Simulation summary

- W2SiGe in P2/m: PET-OMAD-S (machine-learned potential) enthalpy of formation 0.28 eV/atom
- GaAlB2N4 in Cm: TPSSh calculated smallest valence-to-conduction band gap at the same k-point 4.878 eV
- CoV in Pm-3m: PBEsol enthalpy of formation -0.08 eV/atom
- NbTaAu₂Ag₄S₈ in P-4m2, #115: PBEsol bulk modulus 33 GPa
- HgAs2 in Fmmm: HSE06 calculated E_gap 0.00 eV
- Ag4CaSb2 in R-3m: r2SCAN+rVV10 electronic density of states near the Fermi level (within about 0.2 eV) 0.146 states/eV per atom
- reidite (zirconium silicate), at 15 GPa: PBEsol cell volume per atom 9.3 Å³ per atom [measured: ZrSiO4 (I41/a) at ambient pressure: volume 9.81 Å³/atom (diffraction)]
- VRbOBr₂Cl₂ in C2, #5: PET-OMat-S (machine-learned potential) (remark: doubtful: it relaxed to a cell whose proportions differ from the given one's by over 8%) polycrystalline shear modulus in the Voigt-Reuss-Hill approximation 3.01 GPa, Young's modulus (Voigt–Reuss–Hill average) 7.47 GPa, maximum phonon frequency at Γ (simulation cell) 999.0 cm⁻¹, ΔE_mix vs. C2 RbVOBr₄ and C2 RbVOCl₄ 1.504 meV per atom, Poisson's ratio (Hill) 0.241, polycrystalline longitudinal sound velocity 1.800 km s⁻¹
- IrCdRbBrCl₅ in P1, #1: HISS electron effective mass m* 2.01 m0
- BiTl₂YSeS₃ in Pm, #6: LDA (remark: doubtful: it includes the strain energy of another functional's geometry) enthalpy of formation -0.96 eV/atom
- In₂Ba in P6/mmm, #191: HSE06 lowest zone-centre optic mode frequency (negative when imaginary) 35.48 cm⁻¹
- Ag₃Na₃Sb₂ in R-3m, #166, +1% uniaxial strain along [0001]: MACE-MPA-0 (machine-learned potential) cell volume per atom 26.9 Å³ per atom
- LaRbO₂ in P6₃/mmc, #194: r2SCAN+D4 static k value 17.4
- Ca2Ag in I4/mcm: HSE06 bulk modulus 27 GPa
- TiHf₃CN₃ in I4mm, #107: HSE06 calculated E_gap 0.00 eV
- ScBa₂AsO₆ in Fm-3m, #225: DD-RSH-CAM calculated E_gap 5.98 eV
- Ga₂CdSe₂Te₂ in C2, #5, on the lattice of MgGa2Se2Te2: PBEsol (remark: doubtful) static k value 12.4
- HgCd₂STe₂ in P3m1, #156: r2SCAN (remark: doubtful: the gap is so narrow that the bands may be crossed or inverted) calculated E_gap 0.03 eV
- Al₂Ag₂SSe₃ in C2, #5: r2SCAN electron effective mass m* 0.18 m0
- CuAuF₆ in R-3, #148: HISS calculated smallest valence-to-conduction band gap at the same k-point 1.375 eV
- L12 CrPt3 in Pm-3m, -1.5% biaxial strain in the (001) plane: r2SCAN+SOC electronic density of states near the Fermi level (within about 0.2 eV) 1.181 states/eV per atom, largest on-site spin moment 3.172 μB, maximum absolute local orbital moment 0.147 μB [measured: unstrained CrPt3 (Pm-3m): ordered moment 2.88 μB (for Cr, polarized neutron diffraction)]
- Cu₂AgAu in P4/mmm, #123: HSE06 Debye temperature from elastic wave velocities 220.8 K
- MnVF₆ in R-3, #148: r2SCAN (remark: not the ground state) total magnetic moment per atom 0.49 Bohr magnetons per atom
- Ta3W2Mo in P4/mmm: HSE06 cell volume per atom 16.7 Å³ per atom
- PbCa₃O₅ in P-43m, #215: r2SCAN (remark: doubtful) ε∞ (isotropic average) 5.533, mean long-wavelength refractive index 2.352
- CaZn2O3 in P63mc: PBEsol lowest zone-centre optic mode frequency (negative when imaginary) 23.98 cm⁻¹
- lithium nitrate in R-3c, #167: HSE06 (remark: without LO-TO splitting) top zone-centre optical mode 1467 cm⁻¹ [measured: highest zone-centre phonon 1385 cm⁻¹ (single crystal, polarized Raman spectroscopy)]
- L12 Pt3Ga in Pm-3m: PET-MAD-S 1.6 (machine-learned potential) (remark: without LO-TO splitting) top zone-centre optical mode 191 cm⁻¹
- AgNaTe in F-43m, #216: r2SCAN harmonic mean of the directional hole effective masses 0.263 m0
- PbCaBa₂Se₄ in P2/m, #10: LDA cell volume per atom 30.0 Å³ per atom
- rock-salt cadmium sulfide, +1% uniaxial strain along [110]: QSGW calculated smallest valence-to-conduction band gap at the same k-point 2.914 eV [measured: unstrained CdS (greenockite, P63mc): band gap 2.4 eV]
- Hf2PtS4Se2 in P3m1: HSE06+D3(BJ) calculated E_gap 1.17 eV